NaSrNb3Te3O18 (P-3m1) by r2SCAN meta-GGA → average volume per atom 13.5 Å3/atom
CeTiGe2 (No. 11) by r2SCAN meta-GGA → average volume per atom 21.2 Å3/atom
RbNaCoMnSe3 (No. 12) by HSE06 hybrid DFT → average volume per atom 28.3 Å3/atom
Li3Te2 (No. 5) by r2SCAN meta-GGA → average volume per atom 24.7 Å3/atom
Sc3TiO2N2 (No. 123), ISPIN = 1 by r2SCAN meta-GGA → average volume per atom 10.7 Å3/atom
BiMoSbSe5 (No. 1) by r2SCAN+rVV10 → average volume per atom 27.2 Å3/atom
ZnWO4 (P2/c) by B3LYP → average volume per atom 11.4 Å3/atom; vs measured: volume = 11.03 Å³/atom (diffraction)
Ca3MnN3 (No. 176) by r2SCAN meta-GGA → average volume per atom 15.9 Å3/atom